Computed values

Calculations on SnGeSi(010) (space group Cm, monoclinic) (6.3 Å film, hydrogen-capped) with PBEsol yield an EA of 3.27 eV.

With optB88-vdW, we obtain for a sheet of Pb3SO6 (space group P21/m) (1 layer) a VBM depth below vacuum of 6.07 eV.

With GLLB-SC, we obtain for 1T-hafnium(IV) selenide a calculated band gap of 0.90 eV. Measurements on it find a band gap of 1.1 eV.

Calculations on the (010) surface of Cd3SSe2 (space group Imm2) (19.1 Å film) with WC yield an EA of 4.75 eV.

Calculations on Ca2Bi (space group I4/mmm) with PET-OMat-S (machine-learned potential) yield an E$_{f}$ of -0.74 eV/atom.

Calculations on rock-salt silver(I) chloride(001) (space group Fm-3m, cubic) (11.2 Å film) with PBE yield a VBM depth below vacuum of 5.62 eV. Measurements on AgCl (Fm-3m) find an ionisation energy of 7.55 eV (UPS).

Calculations on a 2D form of BiSbSe$_{2}$Te (space group R-3m, rhombohedral) (2 layers) with TPSS yield a VBM depth below vacuum of 5.44 eV.

With PBE, we obtain for a neutral Co vacancy in half-Heusler TiCoSb (space group F-43m) (24-atom cell) (remark: doubtful: the moment doesn't fit the electron count, so bands are partly filled on this k-mesh) a total spin magnetic moment of the cell of 0.755 μB and a largest single-site spin moment (m$_{max}$) of 0.124 μB.

With PBE, we obtain for thortveitite-type magnesium diarsenate(110) (5.2 Å film) a mean NN distance of 1.772 Å, a geometric slab thickness excluding atomic radii of 4.305 Å and a closest atom–atom distance of 1.700 Å.

With PBEsol, we obtain for zinc-blende Si$_{0.5}$Ge$_{0.5}$(110) (space group F-43m, cubic) (5.9 Å film, hydrogen-capped) an excess energy per unit surface area vs. the bulk and free H$_{2}$ molecules of 0.246 J/m^2.

With PBE, we obtain for ordered In$_{0.25}$Ga$_{0.75}$ (space group Pmmm, orthorhombic) a unit-cell parameter a of 3.112 Å, a unit cell dimension b of 4.155 Å, a lattice parameter c of 6.505 Å, a ρ of 6.397 g/cc, a mean NN distance of 2.993 Å and a mean nearest-neighbour (NN) distance of gallium for a coordination number of 11 of 3.052 Å.

Calculations on Au$_{3}$SbS$_{3}$ (space group R3c, rhombohedral) with RPBE yield a reciprocal of the direction-averaged inverse hole effective mass of 0.503 m_e.